First-principles data

Mg<sub>3</sub>SSe<sub>2</sub> [P3m1, No. 156] | HSE06@PBE | theoretical smallest valence-to-conduction band gap at the same k-point: 3.499 eV
Sc<sub>2</sub>Ni<sub>2</sub>In intermetallic [P4/mbm, No. 127], neutral nickel vacancy defect, relative to the pure elements, supercell of 30 atoms | GGA-PBEsol | energy of formation: 0.88 eV
iron nickel boride FeNiB<sub>2</sub>, thin film exposing the (010) face, thickness t ≈ 9 Å (ordered-cell indices), Mn substitution at the outermost Fe sites | LDA | electron work function: 5.17 eV
cadmium iodide CdI<sub>2</sub>, gallium at the cadmium position in a sheet, substitution level 1/12 | GGA-PBE | theoretical maximum bandgap in the neighbourhood of the Fermi energy: 1.168 eV | theoretical ε(lowest unoccupied) − ε(highest occupied): 0.179 eV
2H-TaS2 [P63/mmc] | PBE+D3(BJ) | atomic volume: 18.9 Å3/atom [observed: volume = 19.18 Å³/atom (diffraction)]
tantalum selenide TaSe<sub>2</sub> [P6<sub>3</sub>/mmc, No. 194], 2D sheet, 5 monolayers | GGA-PBE (remark: doubtful: it includes the strain energy of another functional's geometry) | energy of cleavage: -0.09 J/m2
ordered RhSi<sub>0.5</sub>Ge<sub>0.5</sub> [Pmc2<sub>1</sub>, No. 26], (010)-oriented surface, slab thickness = 12.9 Å | r²SCAN | electronic density of states near the Fermi level (within about 0.2 eV): 0.306 states/eV per atom
monoclinic Cr<sub>3</sub>Te<sub>4</sub>, (001)-oriented surface, slab thickness = 6.1 Å | GGA-PBE | specific surface energy: 0.68 J/m2
InGaAlPAs<sub>2</sub> [Cc, No. 9] | PET-MAD-S 1.6 (machine-learned potential) | atomic volume: 23.7 Å3/atom
strontium zinc aluminum silicide SrZnAlSi<sub>2</sub> [P3m1, No. 156] | GGA-PBE | elastic constant C<sub>33</sub>: 91.44 GPa | elastic constant C<sub>44</sub>: 26.27 GPa | VRH Poisson's ratio: 0.296 | aggregate compressional wave velocity V<sub>P</sub>: 5.075 km/s | S-wave velocity of the polycrystalline material: 2.732 km/s | Debye temperature from elastic wave velocities: 321.2 K
hafnium tin oxide HfSnO<sub>4</sub> [P2<sub>1</sub>/c, No. 14], (001)-oriented surface, slab thickness = 5.4 Å | GGA-PBE | theoretical energy band gap: 2.34 eV
As<sub>3</sub>SbSe<sub>3</sub>Te<sub>3</sub>, 2D sheet | SevenNet-0+D3(BJ) (machine-learned potential) | E<sub>form</sub>: -0.04 eV atom⁻¹
iron nickel chloride FeNiCl<sub>4</sub> [C2/m, No. 12], 2D sheet, 1-layer | LDA | electron work function: 5.92 eV
ScPdSb, (110) film, about 9 Å thick (on the ordered crystal's own axes), with Cd for the outermost Sb | GGA-PBE | electronic density of states near the Fermi level (within about 0.2 eV): 0.541 states/eV per atom
Ni<sub>3</sub>Bi<sub>4</sub> intermetallic [C2/m, No. 12] | GGA-PBE | shortest interatomic distance: 2.712 angstrom
nickel indium antimonide Ni<sub>2</sub>InSb [Pmn2<sub>1</sub>, No. 31], (100)-oriented surface, slab thickness = 5.7 Å | AM05 | electron work function: 4.32 eV
SnBi intermetallic [Imm2, No. 44], +2.4% biaxial strain in the (100) plane | r²SCAN | electronic density of states near the Fermi level (within about 0.4 eV): 0.496 states/eV per atom
Ga2AlP3 [P3m1], (11-20) surface, 3.9 Å film | GGA-PBEsol | theoretical smallest valence-to-conduction band gap at the same k-point: 2.043 eV
PAsO<sub>4</sub> [Pnma, No. 62], 2D sheet, 1-layer | rev-vdW-DF2 | m<sub>e</sub>*: 1.67 m_0
Al2AsSb [R3m], neutral Al vacancy (next to 3 As and 1 Sb), under +1.5% of biaxial strain in the (0001) plane ({111} on the underlying cubic axes), 52-atom cell, from the pure elements | RPBE (remark: doubtful: it includes the strain energy of another functional's geometry) | energy of formation: 2.49 eV
AuCu<sub>2</sub> intermetallic [P-3m1, No. 164], (11-20)-oriented surface, slab thickness = 6.8 Å | PBE+D3(BJ) | electron work function: 4.64 eV
InGaAsSb [R3m], (11-20) surface, 6.6 Å film | LDA (remark: doubtful: it includes the strain energy of another functional's geometry) | specific surface energy: 0.57 J/m2
Zr<sub>2</sub>Al intermetallic [I4/mcm, No. 140] | GGA-PBE | atomic volume: 21.0 Å3/atom
ordered In<sub>0.5</sub>Ga<sub>0.5</sub>Se [P-6m2, No. 187] | PBE+D3(BJ) | unit cell dimension a: 3.894 angstrom | c-axis lattice parameter: 16.47 angstrom